Computed values

We ran r²SCAN+rVV10 on MoTaSSe3 (P3m1) (remark: doubtful: it includes the strain energy of another functional's geometry) and found that its ΔH_f is -0.91 eV per atom. We ran PET-OMAD-S (machine-learned potential) on Al4NiPt3 (R3) (biaxial ε_∥ = +1%, (0001) plane) and found that its cell volume per atom is 14.0 Å³ per atom. We ran PET-MAD-S 1.6 (machine-learned potential) on ordered Ge0.125Si0.875 (Cm) (1.5 GPa) and found that its cell volume per atom is 20.1 Å³ per atom. We ran DFT-PBEsol on ThCN (C2/m) (biaxial ε_∥ = +1%, (100) plane) (remark: doubtful: the cell isn't fully relaxed) and found that its cell volume per atom is 16.7 Å³ per atom. We ran DFT-PBEsol on FeInO3 (R32) (remark: not the ground state) and found that its magnetic moment per atom is 1.00 μB/atom. When β-Zn2P2O7 (C2/m) is calculated with HSE03, the theoretical energy band gap is 5.31 eV. We ran DFT-PBE on CdHg2Te3 (C2) (biaxial ε_∥ = +1.2%, (001) plane) and found that its longest Hg bond length in the first coordination shell is 2.731 Å and its out-of-plane strain normal to (001) is -0.678 %. When D022 Al3Ta is calculated with DFT-r2SCAN, the cell volume per atom is 15.6 Å³ per atom. In the lab, Al3Ta (I4/mmm) shows a volume of 15.75 Å³/atom (293 K, diffraction). When Al2NiRu (P4/mmm) (+1.6% biaxial strain parallel to (001), zero out-of-plane strain) is calculated with DFT-PBEsol (remark: without LO-TO splitting), the highest-frequency Γ mode without LO–TO splitting is 383 cm-1. When ZrCa6O8 (Fm-3m) is calculated with DFT-PBEsol, the theoretical min. direct gap is 3.983 eV. When VWO4 (Cmmm) is calculated with WC, the theoretical energy band gap is 0.00 eV. When ZnSiN2 (R3m) (biaxial ε_∥ = -1.5%, (10-10) plane) is calculated with DFT-PBEsol, the cell volume per atom is 10.3 Å³ per atom.